Calculated properties

PBE+D3(BJ)-ATM run on orthorhombic VSe (vanadium(II) selenide) (Cmcm) finished: volume = 17.0 Å³ per atom [expt.: VSe (P63/mmc): volume 16.59 Å³/atom (diffraction)]
GFN1-xTB (tight binding) run on hexagonal ordered W0.5Mo0.5SSe (P-6m2), +3.6% biaxial strain in the (0001) plane finished: volume = 19.3 Å³ per atom
PET-OMat-S (machine-learned potential) run on hexagonal yttrium palladium boride YPd4B (P6/mmm) finished: volume = 16.2 Å³ per atom
DFT-PBEsol run on orthorhombic WHfSi2O8 (Imm2), +1% biaxial strain in the (001) plane finished: volume = 9.9 Å³ per atom
DFT-PBE run on orthorhombic zirconium tungsten oxide ZrWO5 (Pmm2) finished: volume = 14.0 Å³ per atom
DFT-PBEsol run on cubic NbP (niobium monophosphide) (F-43m) finished: volume = 21.1 Å³ per atom
DFT-PBEsol run on rhombohedral MgSnN2 (magnesium tin nitride) (R3m), +2% biaxial strain in the (11-20) plane finished: volume = 14.5 Å³ per atom
DFT (r2SCAN) run on trigonal ordered Ga0.75Al0.25P0.875As0.125 (P3m1), +0.75% biaxial strain in the (0001) plane finished: volume = 20.8 Å³ per atom
DFT-PBEsol run on tetragonal strontium copper nickel arsenide SrCuNiAs2 (I-4m2) finished: volume = 17.6 Å³ per atom
WC run on trigonal barium magnesium phosphide BaMg2P2 (P-3m1) finished: volume = 24.6 Å³ per atom
DFT-PBEsol run on monoclinic iron tungsten antimonide Fe3WSb4 (P2/m) finished: volume = 17.8 Å³ per atom
DFT-PBEsol run on orthorhombic silver lithium sulfide Ag3LiS2 (Ibam), -0.75% uniaxial strain along [100] finished: volume = 20.7 Å³ per atom